Computed values

CaHgOS in P6_3mc (biaxially strained by -1.6% in the (0001) plane) was studied in HSE06@PBE, where its calculated lowest direct bandgap equals 1.717 eV.
Within LDA (VWN), 1T-SnSSe (biaxially strained by -0.5% in the (0001) plane) is found to have a calculated lowest direct bandgap of 1.126 eV.
Within PBE0, 1T-HfS2 in P-3m1 (-3% biaxial strain in the (0001) plane) is found to have a calculated lowest direct bandgap of 3.251 eV.
Within PBE0, BaCaTi2O6 in I-42m (on the lattice of SrCaTi2O6) is found to have a calculated lowest direct bandgap of 4.398 eV.
Within HSE06 hybrid DFT, GeSb2S2Te2 in R3m (remark: doubtful: the gap is so narrow that the bands may be crossed or inverted) is found to have a calculated lowest direct bandgap of 0.068 eV.
CdCl2 (cadmium chloride) in R-3m (+1.5% equibiaxial strain in (0001), other strain components zero) was studied in HSE06 hybrid DFT, where its calculated lowest direct bandgap equals 4.681 eV. Measurements on unstrained CdCl2 (R-3m) find a band gap of 6.4 eV (single crystal, near-normal-incidence reflectance).
ordered YGa0.5Al1.5N3 in P3m1 (lattice fixed to that of Sc2GaAl3N6) was studied in HSE03, where its calculated lowest direct bandgap equals 1.747 eV.
Within r2SCAN meta-GGA, Ag2AlBZrO6 in R3m is found to have a calculated lowest direct bandgap of 1.520 eV.
Within GFN1-xTB (tight binding), WSe3 (tungsten selenide) in P4/mbm (biaxially strained by +0.75% in the (001) plane) (remark: doubtful: it relaxed to a cell whose proportions differ from the given one's by over 8%) is found to have a calculated lowest direct bandgap of 0.918 eV.
Within HSE06@PBE, ordered Sn0.5Si0.5O2 in Cmmm is found to have a calculated lowest direct bandgap of 4.320 eV.
Pb2MoO5 (lead molybdenum oxide) in C2/m (+2% [100] uniaxial strain) was studied in HSE06@PBE, where its calculated lowest direct bandgap equals 4.207 eV.
ordered Sc0.5Al0.5N in P3m1 (uniaxial [11-20] strain of +3.6%, laterally clamped) was studied in DFT-LDA, where its calculated lowest direct bandgap equals 3.073 eV.